{"formula": "LaYN2", "sg": "P-1", "xc": "PBE", "mass density [g/cm³]": 6.345, "average nearest-neighbour interatomic distance [Å]": 2.487, "a-axis length [Å]": 6.253, "cell length b [Å]": 7.227, "unit-cell parameter c [Å]": 7.249}
{"formula": "YSc4GaN6 (yttrium scandium gallium nitride)", "sg": "P4mm, no. 99", "xc": "PBEsol", "mass density [g/cm³]": 5.043, "average nearest-neighbour interatomic distance [Å]": 2.156, "a-axis length [Å]": 3.189, "unit-cell parameter c [Å]": 13.68, "average of the 5 shortest interatomic distances from the Ga site [Å]": 2.212}
{"formula": "Ga2AlAs3", "sg": "Imm2", "xc": "PBE", "mass density [g/cm³]": 4.568, "average nearest-neighbour interatomic distance [Å]": 2.484, "a-axis length [Å]": 4.065, "cell length b [Å]": 12.19, "unit-cell parameter c [Å]": 5.741, "average of the 4 shortest interatomic distances from the As site [Å]": 2.488}
{"formula": "C15 ZrMo2", "sg": "Fd-3m, no. 227", "xc": "PBEsol", "mass density [g/cm³]": 8.815, "average nearest-neighbour interatomic distance [Å]": 2.815, "a-axis length [Å]": 7.528, "average of the 6 shortest interatomic distances from the Mo site [Å]": 2.662, "lab value": "density 8605 kg/m³ (C15 Laves, polycrystal, theoretical density from lattice constant, XRD), a = 7.548 Å (diffraction)"}
{"formula": "C1 Ge1 Pb1 Sn1", "sg": "Pmm2, no. 25", "xc": "PBE", "mass density [g/cm³]": 6.959, "average nearest-neighbour interatomic distance [Å]": 2.392, "a-axis length [Å]": 3.644, "cell length b [Å]": 4.292, "unit-cell parameter c [Å]": 6.263, "average of the 2 shortest interatomic distances from the Pb site [Å]": 2.447}
{"formula": "In3GaP4 (indium gallium phosphide)", "sg": "I-43m, no. 217", "xc": "LDA", "mass density [g/cm³]": 5.925, "average nearest-neighbour interatomic distance [Å]": 2.510, "a-axis length [Å]": 6.706, "average of the 2 shortest interatomic distances from the P site [Å]": 2.562}
{"formula": "Ta3Nb5C8 (tantalum niobium carbide)", "sg": "P3m1, no. 156", "xc": "r2SCAN", "mass density [g/cm³]": 9.893, "average nearest-neighbour interatomic distance [Å]": 2.269, "a-axis length [Å]": 3.055, "unit-cell parameter c [Å]": 22.92, "average of the 6 shortest interatomic distances from the C site [Å]": 2.272}
{"formula": "NaCrO2 (sodium chromium oxide)", "sg": "C2/m, no. 12", "xc": "PBE", "mass density [g/cm³]": 4.266, "average nearest-neighbour interatomic distance [Å]": 2.112, "a-axis length [Å]": 5.136, "cell length b [Å]": 3.018, "unit-cell parameter c [Å]": 5.652, "β (conventional cell) [deg]": 108.0}
{"formula": "WMoO6 (tungsten molybdenum oxide)", "sg": "P4/nmm, no. 129", "case": "P4/nmm ordering, 33% unlike pairs", "xc": "PBEsol", "mass density [g/cm³]": 5.596, "average nearest-neighbour interatomic distance [Å]": 1.811, "a-axis length [Å]": 5.287, "unit-cell parameter c [Å]": 7.978}
{"formula": "ZrWO5", "sg": "Pm", "xc": "PBEsol", "mass density [g/cm³]": 6.150, "average nearest-neighbour interatomic distance [Å]": 1.898, "a-axis length [Å]": 3.882, "cell length b [Å]": 3.794, "unit-cell parameter c [Å]": 6.571, "β (conventional cell) [deg]": 97.84}
{"formula": "hcp Hf", "xc": "PBEsol", "mass density [g/cm³]": 13.69, "average nearest-neighbour interatomic distance [Å]": 3.096, "a-axis length [Å]": 3.162, "unit-cell parameter c [Å]": 5.001, "average of the 12 shortest interatomic distances from the Hf site [Å]": 3.129, "lab value": "density 13.28 g/cm³ (298 K, from structural data), a = 3.2, c = 5.06 Å (hexagonal)"}
{"formula": "KInTe2 (potassium indium telluride)", "sg": "I4/mcm, no. 140", "xc": "PBE", "mass density [g/cm³]": 4.730, "average nearest-neighbour interatomic distance [Å]": 3.067, "a-axis length [Å]": 8.796, "unit-cell parameter c [Å]": 7.426, "average of the 10 shortest interatomic distances from the K site [Å]": 3.737, "lab value": "a = 8.598, c = 7.312 Å (296 K, diffraction)"}
{"formula": "LiNbS3", "sg": "C2/m", "xc": "PBEsol", "mass density [g/cm³]": 3.451, "average nearest-neighbour interatomic distance [Å]": 2.450, "a-axis length [Å]": 6.053, "cell length b [Å]": 10.57, "unit-cell parameter c [Å]": 6.220, "β (conventional cell) [deg]": 108.6}
{"formula": "Sn2CO6", "sg": "C2", "xc": "PBEsol", "mass density [g/cm³]": 5.337, "average nearest-neighbour interatomic distance [Å]": 1.634, "unit-cell parameter c [Å]": 6.048, "β (conventional cell) [deg]": 95.54, "average of the 4 shortest interatomic distances from the Sn site [Å]": 1.983}
{"formula": "Sc4CdSnC2 (scandium cadmium tin carbide)", "sg": "P-6m2, no. 187", "xc": "LDA", "mass density [g/cm³]": 5.204, "average nearest-neighbour interatomic distance [Å]": 2.472, "a-axis length [Å]": 3.277, "unit-cell parameter c [Å]": 14.93, "average of the 3 shortest interatomic distances from the Sc site [Å]": 2.245}
{"formula": "Nb1 Se2 Te2 W1", "sg": "P3m1, no. 156", "xc": "rev-vdW-DF2", "mass density [g/cm³]": 8.085, "average nearest-neighbour interatomic distance [Å]": 2.659, "a-axis length [Å]": 3.488, "unit-cell parameter c [Å]": 26.90, "average of the 6 shortest interatomic distances from the Nb site [Å]": 2.656}
{"formula": "Ge3 Hf3 N8", "sg": "Pm, no. 6", "xc": "PBEsol", "mass density [g/cm³]": 7.067, "average nearest-neighbour interatomic distance [Å]": 1.911, "a-axis length [Å]": 8.293, "cell length b [Å]": 3.265, "unit-cell parameter c [Å]": 8.334, "β (conventional cell) [deg]": 115.7}
{"formula": "SrTiO3 (strontium titanium oxide)", "sg": "P4mm, no. 99", "xc": "PBEsol", "mass density [g/cm³]": 5.146, "average nearest-neighbour interatomic distance [Å]": 2.078, "a-axis length [Å]": 3.893, "unit-cell parameter c [Å]": 3.906, "average of the 8 shortest interatomic distances from the Sr site [Å]": 2.734, "lab value": "SrTiO3 (Pm-3m): density 5.12 g/cm³ (293 K)"}
{"formula": "PtIrSi", "sg": "F-43m", "xc": "PBEsol", "mass density [g/cm³]": 15.53, "average nearest-neighbour interatomic distance [Å]": 2.434, "a-axis length [Å]": 5.621, "average of the 4 shortest interatomic distances from the Ir site [Å]": 2.434}
{"formula": "As1 B4 N3", "sg": "P-6m2, no. 187", "xc": "PBE+D3(BJ)", "mass density [g/cm³]": 2.936, "average nearest-neighbour interatomic distance [Å]": 1.621, "a-axis length [Å]": 2.808, "unit-cell parameter c [Å]": 13.27, "average of the 3 shortest interatomic distances from the As site [Å]": 1.621}
{"formula": "Ta5CrC6 (tantalum chromium carbide)", "sg": "Cmmm, no. 65", "xc": "PBE", "mass density [g/cm³]": 13.01, "average nearest-neighbour interatomic distance [Å]": 2.184, "a-axis length [Å]": 4.444, "cell length b [Å]": 13.29, "unit-cell parameter c [Å]": 4.448, "average of the 6 shortest interatomic distances from the Cr site [Å]": 2.211}
{"formula": "MnFeGa intermetallic", "sg": "P63/mmc, no. 194", "xc": "PBEsol", "mass density [g/cm³]": 8.153, "average nearest-neighbour interatomic distance [Å]": 2.419, "a-axis length [Å]": 4.116, "unit-cell parameter c [Å]": 5.011, "average of the 11 shortest interatomic distances from the Ga site [Å]": 2.569}
{"formula": "Y3TlZnP4 (yttrium thallium zinc phosphide)", "sg": "P-43m, no. 215", "case": "ε_biax = -0.8% in the (001) plane", "xc": "PBE", "mass density [g/cm³]": 4.048, "average nearest-neighbour interatomic distance [Å]": 2.637, "shortest Zn nearest-neighbour distance [Å]": 2.495, "maximum first-shell bond length around zinc [Å]": 2.495, "perpendicular strain ε⊥ along the (001) normal [%]": 0.797}
{"formula": "Zr3Pb3C4Ge2", "sg": "P3m1", "xc": "r2SCAN+rVV10", "mass density [g/cm³]": 7.459, "average nearest-neighbour interatomic distance [Å]": 2.298, "a-axis length [Å]": 3.633, "unit-cell parameter c [Å]": 21.20, "average distance from the Zr site to the atoms in its nearest-neighbour shell [Å]": 2.193}
{"formula": "Mo4 Se4 Te6 Ti1", "sg": "P3m1, no. 156", "xc": "rev-vdW-DF2", "mass density [g/cm³]": 7.149, "average nearest-neighbour interatomic distance [Å]": 2.660, "a-axis length [Å]": 3.469, "unit-cell parameter c [Å]": 33.73, "average of the 6 shortest interatomic distances from the Mo site [Å]": 2.660}
{"formula": "Cd1 Ge1 S3", "sg": "R3m, no. 160", "xc": "PBE+D3(BJ)", "mass density [g/cm³]": 4.722, "average nearest-neighbour interatomic distance [Å]": 2.495, "a-axis length [Å]": 3.604, "unit-cell parameter c [Å]": 26.37, "average of the 3 shortest interatomic distances from the Cd site [Å]": 2.509}
{"formula": "Hf2TiNbO8 (hafnium titanium niobium oxide)", "sg": "P2/m, no. 10", "xc": "PBE", "mass density [g/cm³]": 7.179, "average nearest-neighbour interatomic distance [Å]": 2.030, "a-axis length [Å]": 4.810, "cell length b [Å]": 3.125, "unit-cell parameter c [Å]": 9.629, "β (conventional cell) [deg]": 90.63}
{"formula": "antiperovskite Y3InC", "case": "ε_biax = -1.2% in the (110) plane", "xc": "r2SCAN", "mass density [g/cm³]": 5.596, "average nearest-neighbour interatomic distance [Å]": 2.640, "shortest In nearest-neighbour distance [Å]": 3.436, "maximum first-shell bond length around indium [Å]": 3.496, "perpendicular strain ε⊥ along the (110) normal [%]": 0.518}
{"formula": "Mg1 Sb2 Si1", "sg": "R-3m, no. 166", "xc": "PBE", "mass density [g/cm³]": 5.027, "average nearest-neighbour interatomic distance [Å]": 2.853, "a-axis length [Å]": 3.939, "unit-cell parameter c [Å]": 21.82, "closest interatomic contact involving magnesium [Å]": 3.044}
{"formula": "MgPbAl4O8 (magnesium lead aluminum oxide)", "sg": "F-43m, no. 216", "xc": "PBEsol", "mass density [g/cm³]": 5.167, "average nearest-neighbour interatomic distance [Å]": 1.971, "a-axis length [Å]": 8.438, "average of the 4 shortest interatomic distances from the Pb site [Å]": 2.185}
{"formula": "MgHg3O4 (magnesium mercury oxide)", "sg": "Amm2, no. 38", "xc": "PBEsol", "mass density [g/cm³]": 8.624, "average nearest-neighbour interatomic distance [Å]": 2.100, "a-axis length [Å]": 3.529, "cell length b [Å]": 8.982, "unit-cell parameter c [Å]": 8.384, "average of the 4 shortest interatomic distances from the Hg site [Å]": 2.255}
{"formula": "WC (tungsten carbide)", "sg": "P63mc, no. 186", "xc": "PBEsol", "mass density [g/cm³]": 13.16, "average nearest-neighbour interatomic distance [Å]": 1.972, "a-axis length [Å]": 3.091, "unit-cell parameter c [Å]": 5.973, "average of the 4 shortest interatomic distances from the C site [Å]": 2.033, "lab value": "WC (hexagonal, P-6m2): density 15.77 g/cm³ (theoretical)"}